Simulation summary

formula; space group; case; theory; remark; result; observed
Ga4As2BiP; I-4; under biaxial strain of +1.6% in the (110) plane; r²SCAN; doubtful: the gap is so narrow that the bands may be crossed or inverted; theoretical band gap 0.08 eV; -
Al2In2PAs3; R3m; shear strain of +1.12% between the [1-100] and [11-20] directions; r2SCAN+D3(BJ)-ATM; -; "elastic strain energy 0.396 meV per atom; shear component of the stress tensor 0.460 GPa"; -
C40 CrSi2; -; (0001)-plane biaxial strain: -3%, cell clamped out of plane; r²SCAN; -; lowest ω_opt(Γ) (< 0 if imaginary) 216.4 1/cm; -
MgB2SiO6; R-3; -; r²SCAN; -; electron effective mass m* 1.26 m_0; -
SnSSe; Pmn2_1; -; r2SCAN+D3(BJ); -; theoretical band gap 0.99 eV; SnSSe (alloy, P-3m1): band gap 1.59 eV (nanostructure, diffuse reflectance)
BaGa3Si; I4mm; -; LDA; -; E_form -0.42 eV atom⁻¹; -
TiNbWAl; P4mm; -; WC; -; "density of electronic states g(E) within roughly 0.2 eV on either side of the Fermi level 0.567 states/eV per atom; mean magnitude of the group velocity on the Fermi surface 2.715 10⁵ m/s"; -
Zr2W2C3 (zirconium tungsten carbide); R-3m; -; MS-B86bl; -; theoretical band gap 0.00 eV; -
rock-salt InN; -; (110)-plane biaxial strain: -2.4%, cell clamped out of plane; SOGGA; -; "elastic strain energy 21.66 meV per atom; mean biaxial stress (tension positive) -11.99 GPa"; -
CaGeO3 perovskite; Pnma; -1.5% biaxial strain in the (100) plane; r2SCAN+D3(BJ); -; "lowest ω_opt(Γ) (< 0 if imaginary) 155.3 1/cm; direction-averaged optical dielectric constant 3.995; mean long-wavelength refractive index 1.999"; -
TaTiNb4Si4; P4/m; -; SCAN+rVV10; -; density of electronic states g(E) within roughly 0.4 eV on either side of the Fermi level 0.461 states/eV per atom; -
intermetallic CsKIn2Pb2; P4mm; shear strain of +2.25% between the [100] and [001] directions; MACE-MPA-0 (machine-learned potential); -; lowest ω_opt(Γ) (< 0 if imaginary) 36.68 1/cm; -
YSc2Rh3Ni3In3; Imm2; -; SevenNet-l3i5 (machine-learned potential); -; E_form -0.61 eV atom⁻¹; -
Ba3Sc2ZrS5O4; P1; -; MACE-MPA-0 (machine-learned potential); -; E_form -2.44 eV atom⁻¹; -
LaY2LuO6 (lanthanum yttrium lutetium oxide); P3m1; (0001)-plane biaxial strain: -1.5%, cell clamped out of plane; DSH+SOC; -; theoretical band gap 6.69 eV; -
Au2Ca2PSb; P3m1; at p = 4 GPa; r²SCAN; -; relative volume variation -6.410 %; -
intermetallic Nb3Ru; Pm-3n; -; HISS; doubtful: it includes the strain energy of another functional's geometry; structural energy difference relative to the P4/mmm form 38.34 meV per atom; -
Ga2AgAsTe2; I-4m2; -; SevenNet-0 (machine-learned potential); without LO-TO splitting; highest phonon wavenumber at q = 0 (without LO–TO splitting) 215 1/cm; -
Mo3S3Se2Te; Cm; -; HSE06+D3(BJ); -; theoretical band gap 1.11 eV; -
Li2MgZnH6 (lithium magnesium zinc hydride); R3; at p = 3 GPa; PBEsol; without LO-TO splitting; highest phonon wavenumber at q = 0 (without LO–TO splitting) 1485 1/cm; -
intermetallic LaAgZn2; R-3m; -; PBEsol; without LO-TO splitting; highest phonon wavenumber at q = 0 (without LO–TO splitting) 179 1/cm; -
monoclinic BaCO3; -; at p = 8 GPa; MACE-MPA-0 (machine-learned potential); -; atomic volume 12.6 Å^3/atom; BaCO3 (Pnma) at ambient pressure: volume 15.19 Å³/atom (diffraction)
Hg2SbI2; P-1; -; HSE06+D3(BJ); -; theoretical band gap 1.67 eV; -
ZrTiV2Si2 (zirconium titanium vanadium silicide); P4mm; -; PBEsol; -; atomic volume 15.1 Å^3/atom; -
MgPbZnSe3 (magnesium lead zinc selenide); P3m1; -; PBEsol+D3(BJ); -; electron effective mass m* 0.58 m_0; -
Sr2SbSnBi; P2_1/m; -; r²SCAN; -; E_form -0.75 eV atom⁻¹; -
BaMg2Sb2 (barium magnesium antimonide); P-3m1; -; HSE06; -; theoretical band gap 1.36 eV; -
ZnO (zinc oxide); P6_3mc; -; r²SCAN; -; atomic volume 11.8 Å^3/atom; -
Cd2B (cadmium boride); P-3m1; -; SevenNet-0 (machine-learned potential); doubtful: it relaxed to a cell whose proportions differ from the given one's by over 8%; atomic volume 17.1 Å^3/atom; -
Ag3PS4; P-43m; -; HSE06; -; electron effective mass m* 0.36 m_0; -
Pb3CdSSe3; Imm2; -1% biaxial strain in the (001) plane; GLLB-SC; -; theoretical smallest valence-to-conduction band gap at the same k-point 1.796 eV; -
La2Ag4ZnIn3; Amm2; -; r²SCAN; -; lowest ω_opt(Γ) (< 0 if imaginary) 22.70 1/cm; -